First-principles data

- 1T-NbS2 (P-3m1): optB86b-vdW volume 19.0 Å³/atom
- UScSi (P4/nmm): r²SCAN volume 19.6 Å³/atom
- O8UV2 (C2/m): r2SCAN+rVV10 volume 11.8 Å³/atom [experiment: O8UV2 (Pnma): volume = 15.90 Å³/atom (diffraction)]
- NdIrGe2 (Immm): r²SCAN volume 19.9 Å³/atom
- LuS2Tl (P63/mmc): r2SCAN+rVV10 volume 24.5 Å³/atom
- SbVZr (P4/nmm): r2SCAN+rVV10 volume 19.2 Å³/atom
- GeS2Th3 (I4/mmm): GGA-PBE volume 25.0 Å³/atom
- Nb3S7 (P-6): GGA-PBE volume 21.2 Å³/atom
- O2SSc2 (P63/mmc): r²SCAN volume 13.5 Å³/atom [experiment: volume = 13.43 Å³/atom (diffraction)]
- Li2Cr2CO2 (R-3m): r²SCAN volume 8.6 Å³/atom
- GaInSe3 (P-3m1): optB86b-vdW volume 26.0 Å³/atom
- SrZnSb2 (P4/nmm): r2SCAN+rVV10 volume 27.5 Å³/atom [experiment: SrZnSb2 (Pnma): volume = 28.08 Å³/atom (diffraction)]
- LuO5Tc (I-4): r2SCAN+rVV10 volume 15.4 Å³/atom
- BeHMgN (P3m1): r²SCAN volume 8.3 Å³/atom
- O5SiTm2 (C2/c): r²SCAN volume 12.8 Å³/atom [experiment: O5SiTm2 (P21/c): volume = 12.20 Å³/atom (diffraction)]
- Y2AsI2 (R-3m): optB86b-vdW volume 31.0 Å³/atom
- CaHfS3 (Pnma): r²SCAN volume 21.9 Å³/atom
- OPb2Ti2 (P-3m1): r²SCAN volume 19.9 Å³/atom
- α-Cl2Mg (R-3m): r2SCAN+rVV10 volume 22.0 Å³/atom [experiment: volume = 21.88 Å³/atom (diffraction)]
- GeSe (Pmn21): r2SCAN+D4 volume 23.8 Å³/atom [experiment: GeSe (Pnma): volume = 22.57 Å³/atom (diffraction)]
- AlGeTc (C2/c): r²SCAN volume 14.2 Å³/atom
- BCl4K (P21): r2SCAN+rVV10 volume 25.1 Å³/atom
- CaGa4 (C2/m): r²SCAN volume 19.9 Å³/atom
- Al2Er (P6/mmm): r²SCAN volume 20.2 Å³/atom
- GaHgInS4 (I-4): r2SCAN+rVV10 volume 23.6 Å³/atom
- BrK (P42/mmc): r²SCAN volume 48.2 Å³/atom [experiment: BrK (Fm-3m): volume = 35.94 Å³/atom (diffraction)]
- Ac2Sn2O7 (Imma): r²SCAN volume 14.7 Å³/atom
- GaLi2Pt (F-43m): GGA-PBE volume 14.0 Å³/atom [experiment: volume = 13.97 Å³/atom (diffraction)]
- ScUO4 (P4/mmm): r²SCAN volume 11.7 Å³/atom
- NdOsSi3 (I4mm): r²SCAN volume 17.9 Å³/atom
- Pd13Zr7 (P4/mmm): r²SCAN volume 17.3 Å³/atom
- O3-NaCrO2 (R-3m): r2SCAN+U volume 10.2 Å³/atom